TmPdAs (Pnma, orthorhombic) was studied in r2SCAN meta-GGA, where its V/N equals 18.5 Å3/atom. Within r2SCAN meta-GGA, La₁₀Sn₃Ge₃ (P6̄2m, hexagonal) is found to have a V/N of 32.5 Å3/atom. fcc La (Fm-3m) was studied in r2SCAN meta-GGA, where its V/N equals 36.9 Å3/atom. Experimentally, it has a volume of 37.13 Å³/atom (diffraction). Within r2SCAN+U, Cu₂CrTi₃(PO₄)₆ (R3, rhombohedral) is found to have a V/N of 12.1 Å3/atom. Within r2SCAN+U, Zn₃CoFe₈O₁₆ (P4̄m2, tetragonal) is found to have a V/N of 10.8 Å3/atom. Li₃V₂F₈ (P2₁/c, monoclinic) was studied in r2SCAN+U, where its V/N equals 10.7 Å3/atom. Within r2SCAN meta-GGA, LaPd₂Sn₂ (I4/mmm, tetragonal) is found to have a V/N of 23.1 Å3/atom. Within r2SCAN meta-GGA, Ti₅Sn (Cmmm, orthorhombic) is found to have a V/N of 17.9 Å3/atom. Tl₂CuPdCl₆ (I4/mmm, tetragonal) was studied in r2SCAN meta-GGA, where its V/N equals 23.3 Å3/atom. Ni₂GaSe₂S (Cc, monoclinic) was studied in r2SCAN meta-GGA, where its V/N equals 19.7 Å3/atom. MnPS₄ (P1̄, triclinic) was studied in r2SCAN+rVV10, where its V/N equals 21.0 Å3/atom. Within r2SCAN meta-GGA, LiCaSnN (I4mm, tetragonal) is found to have a V/N of 17.4 Å3/atom. Within r2SCAN+rVV10, Cs₂NpBr₈ (C2/m, monoclinic) is found to have a V/N of 43.4 Å3/atom. Within r2SCAN+rVV10, Sr₃La₂PuTe₆ (C2/m, monoclinic) is found to have a V/N of 34.8 Å3/atom. Within r2SCAN+rVV10, C₁₄H₂₄N₂O₁₆S₂ (P1̄, triclinic) is found to have a V/N of 8.9 Å3/atom. YZr₃Ir₂ (Pmc2₁, orthorhombic) was studied in r2SCAN meta-GGA, where its V/N equals 21.4 Å3/atom. Within r2SCAN+rVV10, FrPaBr₆ (R3̄m, rhombohedral) is found to have a V/N of 41.1 Å3/atom. Within r2SCAN+rVV10, K2NpPuTe4 (P2/m) is found to have a V/N of 37.2 Å3/atom. Within r2SCAN meta-GGA, CuHf4S8 (F-43m) is found to have a V/N of 21.2 Å3/atom. MgCu₄In (F4̄3m, cubic) was studied in r2SCAN meta-GGA, where its V/N equals 14.2 Å3/atom. La2Rh3PdSi4 (P-4m2) was studied in r2SCAN meta-GGA, where its V/N equals 17.8 Å3/atom. Within r2SCAN meta-GGA, Ca2Ni3Al9 (Cmcm) is found to have a V/N of 15.8 Å3/atom. Al₂SnOBr₆ (P2₁/c, monoclinic) was studied in r2SCAN+rVV10, where its V/N equals 29.9 Å3/atom. Within r2SCAN meta-GGA, Cr₆RhIr₅ (Immm, orthorhombic) is found to have a V/N of 13.6 Å3/atom. Within r2SCAN+U, Ni₂PtNpO₈ (Cmmm, orthorhombic) is found to have a V/N of 11.2 Å3/atom. Within r2SCAN meta-GGA, Ba₂Au₄AlSn₃ (P4̄m2, tetragonal) is found to have a V/N of 25.4 Å3/atom. Within r2SCAN+rVV10, platinum pentafluoride (PtF₅) (P2₁/c, monoclinic) is found to have a V/N of 12.5 Å3/atom. As measured, it has a volume of 14.00 Å³/atom (293 K, diffraction). Sc4OsHg3 (P4/mmm) was studied in r2SCAN meta-GGA, where its V/N equals 20.1 Å3/atom. Within r2SCAN+U, CuZnF₄ (C2/c, monoclinic) is found to have a V/N of 11.3 Å3/atom. Within r2SCAN meta-GGA, cesium graphite (CsC₈) (P6/mmm, hexagonal) is found to have a V/N of 14.3 Å3/atom. Rb₃K₄AgBr₈ (C2/m, monoclinic) was studied in r2SCAN+rVV10, where its V/N equals 35.2 Å3/atom. Within r2SCAN meta-GGA, Ca₂AuGa₃ (Fmmm, orthorhombic) is found to have a V/N of 21.6 Å3/atom.